- Rb2Mg3Cl8 [C2/m, #12]: r²SCAN+rVV10 computed min. direct gap 5.56 eV
- Ba3YSb2O9 [P-3m1]: r2SCAN number of 5p electrons per barium atom in filled states 5.9, normalized first moment of the occupied Ba 5p projected density of states about E_F -13.83 eV, number of 4d electrons per yttrium atom in filled states 1.3, normalized first moment of the occupied Y 4d projected density of states about E_F -5.45 eV, number of 5s electrons per antimony atom in filled states 0.9, normalized first moment of the occupied Sb 5s projected density of states about E_F -9.27 eV
- C13H13AgN4O3S [P-1, #2]: r²SCAN+rVV10 elastic modulus c44 7.0 GPa, elastic modulus c55 14.9 GPa, elastic modulus c66 6.5 GPa, elastic modulus c14 0.1 GPa, elastic modulus c15 5.2 GPa, elastic modulus c16 1.7 GPa
- CsLaMnTe3 [Cmcm, #63]: r²SCAN+rVV10 shifted to the HSE06 gap refractive index n_a at 589 nm 2.75, b-axis refractive index at 589 nm 2.49, n_c(589 nm) 2.81
- Pr3Pt2 [R-3, #148]: r2SCAN unscreened intraband plasma energy 2.09 eV, lowest plasmon energy 11.45 eV, Q_LSP (−ε′/ε″) at 633 nm 0.40, absorptance averaged over the solar spectrum in the opaque limit 40 %, light transmittance τ_v of a 10 nm layer 31 %, hyperbolic window width 0.00 eV
- NaCdSbS3 [C2/c, #15]: r2SCAN V_zz(Na) 0.57 ×10²¹ V/m², electric field gradient asymmetry η at the sodium nucleus 0.34, Na quadrupolar coupling magnitude 1.43 MHz, maximum sodium nuclear quadrupole resonance (NQR) frequency 0.727 MHz, V_zz(Sb) -25.1 ×10²¹ V/m², electric field gradient asymmetry η at the antimony nucleus 0.32
- NiCuGa [Cm, #8]: r2SCAN computed E_g 0.0 eV
- KEuHgBi [F-43m, #216]: r²SCAN+U avg. spin mag. moment per Eu (own + induced) 6.98 μB
- FrYSe4 [P4/nbm]: r²SCAN+rVV10 shifted to the HSE06 gap computed energy difference ΔE (absorption onset minus band gap) 1.20 eV, direct absorption onset at α = 10 μm⁻¹ 2.74 eV, α_dir(589 nm) 0.00 per μm, ideal solar cell efficiency η (thickness L = 0.5 μm, direct absorption) 6.0 %
- C12H13CuN3O8 [P-1, #2]: r²SCAN+rVV10 mean Bader effective charge Q_B of N -0.42 e, mean Bader effective charge Q_B of H 0.30 e, mean Bader effective charge Q_B of Cu 1.25 e, mean Bader effective charge Q_B of C 0.38 e, mean Bader effective charge Q_B of O -1.06 e
- PtBi3 [Im-3, #204]: r²SCAN+rVV10 unscreened intraband plasma energy 3.61 eV, lowest plasmon energy 13.14 eV, Q_LSP (−ε′/ε″) at 633 nm 0.37, absorptance averaged over the solar spectrum in the opaque limit 37 %, light transmittance τ_v of a 10 nm layer 21 %, average interband dielectric loss factor ε″ over the 800–2500 nm band 39
- Ni4AuZn3 [Pmma, #51]: r2SCAN real part of the dielectric constant at a wavelength of 633 nm -6.3, absorptive part ε_2 of the complex permittivity for 633 nm light 16
- α-bismuth(III) oxide [P21/c, #14]: r2SCAN modulus of rigidity 30.4 GPa, Young's modulus of elasticity 76.9 GPa, Poisson's coefficient ν 0.26, calculated density 9.27 g/cm^3, bulk modulus of elasticity 49.4 GPa, elastic anisotropy (universal index) 1.3 [lab value: density 9.4 g/cm³ (α, X-ray density), bulk modulus 85.4 GPa (alpha, monoclinic, powder, 300 K, high-pressure synchrotron XRD); Bi2O3 (β (tetragonal)): Young's modulus 90 GPa (490 nm film on fused quartz, (021) oriented, nanoindentation)]
- Zr4PdGa [P4/mcc, #124]: r2SCAN Pd quadrupolar coupling magnitude 91.9 MHz, maximum palladium nuclear quadrupole resonance (NQR) frequency 27.6 MHz, V_zz(Ga) 7.03 ×10²¹ V/m², electric field gradient asymmetry η at the gallium nucleus 0.00, Ga quadrupolar coupling magnitude 29.1 MHz, maximum gallium nuclear quadrupole resonance (NQR) frequency 14.5 MHz
- Y3NiIr [C2/m, #12]: r2SCAN hyperbolic window width 0.00 eV, average interband dielectric loss factor ε″ over the 800–2500 nm band 38
- Ta2NiGe [P21/m, #11]: r2SCAN tantalum 5d density of states at the Fermi energy per eV per tantalum atom 0.83, nickel 3d density of states at the Fermi energy per eV per nickel atom 0.84, germanium 4s density of states at the Fermi energy per eV per germanium atom 0.008, germanium 4p density of states at the Fermi energy per eV per germanium atom 0.15